Computed values

## MgHg2SeTe2 in Immm
DFT-r2SCAN results
density of states within about 0.2 eV of the Fermi level: 0.382 states/eV per atom

## Sn5SiC4 in R3m, #160
r2SCAN+rVV10 results
density of states within about 0.2 eV of the Fermi level: 0.346 states/eV per atom

## xenon difluoride in Fm-3m, #225
HSE03 results
remark: doubtful: a missing or small moment may come from starting with too little spin, or none
density of states within about 0.2 eV of the Fermi level: 1.909 states/eV per atom
mean Fermi velocity: 1.865 10⁵ m/s

## CrGa2Sb2 in Ibam, #72
DFT-PBEsol results
density of states within about 0.2 eV of the Fermi level: 0.205 states/eV per atom
spin polarisation near the Fermi level: -1.74 %
largest spin moment on one atom: 1.926 μB
observed: CrGa2Sb2 (orthorhombic Iba2): ordered moment = 1.5 μB (ceramic, for Cr, SQUID magnetometry)

## Mn3Bi in Cmcm, #63
DFT-r2SCAN results
density of states within about 0.2 eV of the Fermi level: 0.407 states/eV per atom
spin polarisation near the Fermi level: -4.10 %
largest spin moment on one atom: 4.203 μB

## Co2ZrSi2 in I4/mmm, #139
DFT-r2SCAN results
density of states within about 0.2 eV of the Fermi level: 0.432 states/eV per atom
shear modulus (Hill average): 125.9 GPa
Young's modulus (Hill average): 312.1 GPa
elastic constant C11: 346.2 GPa
elastic constant C12: 128.6 GPa
elastic constant C13: 122.6 GPa

## Hg2AlBi5 in Cm, #8, fixed Hg2InBi5 cell
DFT (LDA) results
remark: doubtful: it relaxed to a cell whose proportions differ from the given one's by over 8%
density of states within about 0.2 eV of the Fermi level: 0.469 states/eV per atom

## Ca2In in Cmcm, #63, P = 3 GPa
DFT-r2SCAN results
density of states within about 0.2 eV of the Fermi level: 0.653 states/eV per atom

## TaAg in Pm-3m, #221, fixed TaRu cell
SCAN results
density of states within about 0.2 eV of the Fermi level: 0.477 states/eV per atom
mean Fermi velocity: 3.679 10⁵ m/s

## HfTiAu2 in C2/m, #12, +3.6% axial strain along [100] at fixed cross-section
HISS results
density of states within about 0.2 eV of the Fermi level: 0.305 states/eV per atom
spin polarisation near the Fermi level: -6.80 %
largest spin moment on one atom: 1.404 μB

## Cr2Hf2C3 in R3m, #160
TASK results
remark: doubtful: the average over energy may be far from the value at the Fermi level itself, and can even change the other way
density of states within about 0.2 eV of the Fermi level: 0.214 states/eV per atom

## Sc5In4Ga in P4/mmm, #123
optB88-vdW results
density of states within about 0.2 eV of the Fermi level: 0.932 states/eV per atom

## MoIr3Pt2 in C2/m, #12
DFT-PBEsol results
density of states within about 0.2 eV of the Fermi level: 0.873 states/eV per atom
shear modulus (Hill average): 180.6 GPa
Young's modulus (Hill average): 460.3 GPa
Poisson's ratio (Hill average): 0.274
longitudinal speed of sound in a polycrystal: 5.349 km/s
transverse speed of sound in a polycrystal: 2.982 km/s

## ScFeNiGe2 in I-4m2, #119
DFT-PBEsol results
density of states within about 0.2 eV of the Fermi level: 0.648 states/eV per atom

## 3R-NbS2 in R3m, at 4 GPa
vdW-DF-cx results
density of states within about 0.2 eV of the Fermi level: 0.881 states/eV per atom
mean Fermi velocity: 2.555 10⁵ m/s

## MoPt3Ni in C2/c, #15
optPBE-vdW results
density of states within about 0.2 eV of the Fermi level: 0.982 states/eV per atom